First-principles data

| crystal | symmetry | functional | volume [A^3/atom] | measured |
|---|---|---|---|---|
| NiIn3V4O16 | P-1, no. 2 | r²SCAN+U | 12.9 | - |
| CsLa4As2Te3 | R-3m, no. 166 | DFT (r2SCAN) | 35.6 | - |
| SrGa2SeS3 | Fddd, no. 70 | DFT (r2SCAN) | 24.5 | - |
| CsLiO | Pnma | hybrid DFT (HSE06) | 19.6 | - |
| Sr23HgZr4O32 | Amm2, no. 38 | DFT (r2SCAN) | 17.4 | - |
| Sc6Hf2CrC8 | P-31m, no. 162 | DFT (r2SCAN) | 12.9 | - |
| LuInSe2 | P63/mmc, no. 194 | r²SCAN+rVV10 | 26.8 | - |
| V2OF8 | Cc, no. 9 | r²SCAN+U+rVV10 | 12.1 | - |
| Bi2S3 (bismuth sulfide) | P63mc, no. 186 | r²SCAN+rVV10 | 26.3 | Bi2S3 (Pnma): volume = 25.35 Å³/atom (diffraction) |
| Mg3Pd4Si | P4/mmm | DFT (r2SCAN) | 15.3 | - |
| TiPt6Sn | R-3m | DFT (r2SCAN) | 15.7 | - |
| Zr2GeSeS4 | R3m, no. 160 | DFT (r2SCAN) | 24.8 | - |
| Ag3TaTe4 | P-43m, no. 215 | r²SCAN+rVV10 | 32.1 | - |
| Zr5Os4 | I-43m | DFT (r2SCAN) | 18.2 | - |
| WOsIr2 | Pmmn, no. 59 | DFT (r2SCAN) | 14.4 | - |
| LaPdSb | P63/mmc, no. 194 | r²SCAN+rVV10 | 25.2 | - |
| CaSe (calcium selenide) | P63/mmc, no. 194 | DFT (r2SCAN) | 26.3 | - |
| ordered TiGe0.75Si0.25 | P21/m, no. 11 | DFT (r2SCAN) | 15.6 | - |
| Na2CaSiO4 (sodium calcium orthosilicate) | P213, no. 198 | DFT (r2SCAN) | 12.8 | volume = 13.08 Å³/atom (diffraction) |
| GaOsO4 | C2/m, no. 12 | DFT (r2SCAN) | 10.4 | - |
| Mg2GeO4 (magnesium orthogermanate) | Imma, no. 74 | DFT (r2SCAN) | 10.3 | Mg2GeO4 (Fd-3m): volume = 10.01 Å³/atom (diffraction) |
| La23RuO24(O2)12 | Pm | PBE0 | 15.4 | - |
| Ir15Ga16 | Fm-3m | DFT (r2SCAN) | 14.1 | - |
| Ni5Zn3GaAs | Cm, no. 8 | r²SCAN+rVV10 | 11.8 | - |